formula & symmetry & system & method & result & lab value \\
\hline
orthorhombic Ca$_3$Ir$_2$Ge$_2$ & Pbcm & - & DFT-r2SCAN & B$_0$ 80 GPa & - \\
orthorhombic Lu$_3$Si$_4$ & Cmcm & - & r²SCAN+rVV10 & magnetic moment per atom 0.00 μB per atom & - \\
inverse perovskite Ba3PbO & Pm-3m & - & DFT-r2SCAN & mass per unit volume 6.38 g/cm^3; energy relative to the most stable decomposition products -55 meV per atom; E$_{coh}$ 3.95 eV per atom; density of states at the Fermi level 0.02 per eV per atom & - \\
rhombohedral YInSe$_3$ & R3m & - & DFT-r2SCAN & mass per unit volume 4.96 g/cm^3; energy relative to the most stable decomposition products 24 meV per atom; E$_{coh}$ 4.24 eV per atom & - \\
(001) monoclinic Ti$_8$CN$_2$ surface & C2/m & - & RPBE & DFT (RPBE) adsorption energy for Cl* -2.716 eV & - \\
hexagonal barium zinc oxysulfide & P6$_3$mc & - & DFT-r2SCAN & magnetic moment per atom 0.00 μB per atom & - \\
Zn2SiO4 & I-42d & neutral Zn vacancy & DFT-r2SCAN & change in total supercell magnetisation on introducing a vacancy 2 Bohr magnetons & - \\
orthorhombic germanium monosulfide & Cmcm & - & optB86b-vdW & average volume per atom 24.2 Å³ per atom & GeS (Pnma): volume 20.48 Å³/atom (diffraction) \\
hexagonal LuGaO$_3$ & P6$_3$cm & - & r²SCAN+rVV10 & mass per unit volume 8.31 g/cm^3; energy relative to the most stable decomposition products 13 meV per atom; E$_{coh}$ 6.29 eV per atom & LuGaO3 (phase not stated): density 8.8 g/cm³ \\
Cu2HgS3 & Imm2 & - & DFT-r2SCAN & mass per unit volume 5.94 g/cm^3; energy relative to the most stable decomposition products 45 meV per atom; density of states at the Fermi level 0.60 per eV per atom & - \\
Ba3Ru2O7 & I4/mmm & - & r²SCAN, for its lowest face & surface formation energy per unit area 0.44 J/m²; work function Φ 1.63 eV & - \\
cubic NbMnCo$_4$ & F$\bar{4}$3m & - & DFT-r2SCAN & elongation of the equilibrium morphology 1; degree of flatness of the equilibrium particle shape 1; dominant facet family's share of the equilibrium crystal shape (ECS) area 42 %; area-weighted mean surface energy from the Wulff construction 2.629 J/m²; ΔE$_f$ (5 nm particle) 0.115 eV per atom; sphericity of the equilibrium crystal shape 0.99 & - \\
La2Ni & Pnma & - & DFT-r2SCAN & modulus of rigidity 14 GPa; Young's modulus of elasticity 37 GPa & - \\
ZnBeS2 & R3m & - & DFT-r2SCAN & mass per unit volume 3.39 g/cm^3; energy relative to the most stable decomposition products 51 meV per atom; E$_{coh}$ 3.85 eV per atom & - \\
(100) orthorhombic CaVO$_3$ surface & - & - & r²SCAN+U+rVV10 & surface energy 1.31 J/m² & - \\
ZrCoCu & Cmcm & (130) surface, no spin & DFT-r2SCAN & work function Φ 4.00 eV & - \\
monoclinic B$_{15}$AsSe$_{16}$ & Cm & - & r²SCAN+D4 & magnetic moment per atom 0.00 μB per atom & - \\
rhombohedral Ag$_{16}$RuTa$_{15}$O$_{48}$ & R$\bar{3}$ & - & DFT-r2SCAN & E$_f$ -2.14 eV per atom & - \\
CrB-type yttrium monosilicide & - & Ag at an interstitial site & DFT-r2SCAN & binding energy E$_b$ of one inserted Ag atom -2.90 eV; volume change on inserting one Ag atom 22.9 Å³; Ag-induced change in net cell magnetic moment (one atom added) 0.00 Bohr magnetons & - \\
monoclinic SrTi$_5$O$_{11}$ & P2$_1$/c & - & DFT-r2SCAN & E$_f$ -3.36 eV per atom & - \\
monoclinic Ca$_2$VO$_3$ & C2/m & - & r²SCAN+U & maximum local magnetic moment 2.25 Bohr magnetons; saturation magnetic polarisation J$_s$ 0.00 T; FM stabilisation energy against the most favourable competing order -89 meV per magnetic atom & - \\
Y3BiO6 & R-3 & interstitial Cd & r²SCAN, against HSE06's band edges & donor level below the CBM 2.60 eV; acceptor charge transition level referenced to the VBM 2.49 eV; deepest defect transition level, from the nearer of the VBM and CBM 1.35 eV & - \\
orthorhombic Y$_2$GaTe & Cmcm & - & r²SCAN+rVV10 & E$_f$ -1.21 eV per atom & - \\
ZrAu4 & Pnma & (010) surface & DFT-r2SCAN & work function Φ 4.71 eV & - \\